First-principles data

formula  symmetry  system  method  remark  result  experiment
RuNbO4  No. 65  under uniaxial strain of +0.8% in the [100] direction  HSEsol  -  calculated energy band gap 0.00 eV  -
BiTe  No. 225  +1% biaxial strain parallel to (110)  GFN1-xTB (tight binding)  -  lowest optical phonon frequency at Γ (imaginary shown as negative) 154.2 cm⁻¹  -
Bi2Se3  -  2D slab, biaxially strained in plane by +3.2%  PBEsol  -  valence band maximum below the vacuum level 5.71 eV  -
Be  P63/mmc  -  PW91  -  density of states within about 0.2 eV of the Fermi energy 0.059 states/eV per atom  -
ZnO  No. 123  -3% biaxial strain parallel to (001)  LDA  -  average volume per atom 12.5 Å³/atom  unstrained ZnO (P63mc): volume = 11.90 Å³/atom (293 K, diffraction)
Mo2SSe3  No. 187  +0.75% biaxial strain parallel to (0001)  PBE+D3(BJ)  -  orientationally averaged effective hole mass (harmonic average) 1.011 m_0; energy difference ΔE with respect to the unstrained lattice 1.485 meV atom⁻¹; average in-plane stress (tensile positive) 1.755 GPa  -
Al3N2P  No. 156  -  optB86b-vdW  doubtful: it includes the strain energy of another functional's geometry  formation energy -1.00 eV per atom  -
HfSSe  No. 10  under uniaxial strain of +0.5% in the [001] direction  HSE06@PBE  -  calculated energy band gap 1.19 eV  -